According to r²SCAN+rVV10, LaMg3InAs4 (R3m, rhombohedral) has a magnetic moment per atom of 0.00 μB per atom.
At the r²SCAN+U level, cuprous ferrite (I213, cubic) shows an atomic volume of 16.7 Å3/atom. Experiment gives CuFeO2 (R-3m) a volume of 11.41 Å³/atom (diffraction).
According to r2SCAN, LuFe2CrO6 (R3, rhombohedral) has an atomic volume of 10.8 Å3/atom.
According to r2SCAN, EuTa2S6 (Pbcn) has a calculated Eg^dir of 0.17 eV.